Sr3CaBr8 (I4/mmm, tetragonal), +1.5% uniaxial strain along [001] by DFT-HSE06 => length of lattice vector a 7.331 Å, unit-cell parameter c 14.91 Å, density 3.903 g cm⁻³, mean nearest-neighbour (NN) spacing 3.160 Å, minimum first-shell distance around Br 3.144 Å, distance from bromine to the furthest atom in its first coordination sphere 3.787 Å
hexagonal molybdenum monophosphide, +1.5% biaxial strain in the (0001) plane by WC => atomic volume 14.6 Å^3/atom [measured: unstrained MoP (P-6m2): volume = 14.35 Å³/atom (diffraction)]